Compound & Space group & Case & Theory & Remark & Result & measured \\
\hline
rhombohedral indium gallium sulfide (InGaS3) & No. 155 & - & HSE06@PBE & - & calculated minimum direct energy gap 1.536 eV & InGaS3 (P61): band gap = 2.73 eV (imaging spectroscopic ellipsometry) \\
trigonal Ga4Te2SeS & No. 156 & - & PBE+D3(BJ) & doubtful: the gap is so narrow that the bands may be crossed or inverted & calculated minimum direct energy gap 0.028 eV & - \\
Mg2Zn3S4Se & R3m & - & HSE06 & - & calculated band gap 2.92 eV & - \\
tetragonal strontium aluminum hafnium oxide (SrAl2HfO6) & No. 121 & on the lattice of BaAl2HfO6 & mBJ & - & average electron effective mass 1.25 m0 & - \\
orthorhombic BaPbZrHfO6 & No. 25 & on the lattice of BaPbZrTiO6 & r2SCAN & - & average electron effective mass 0.58 m0 & - \\
tetragonal intermetallic NiZn4 & No. 139 & - & PBEsol & - & ρ 6.734 g/cm^3; average nearest-neighbor distance 2.391 Å; lattice parameter along the a axis 3.818 Å; unit-cell parameter c 10.83 Å; Zn-site bond length averaged over the 8 nearest neighbours 2.625 Å & - \\
monoclinic magnesium cadmium zinc telluride (Mg3CdZn2Te6) & No. 6 & - & HSE06@PBE & - & calculated band gap 2.06 eV & - \\
monoclinic Hf3Ti3N4O6 & No. 8 & +1.2% biaxial strain in the (001) plane & PBEsol & - & calculated minimum direct energy gap 2.059 eV & - \\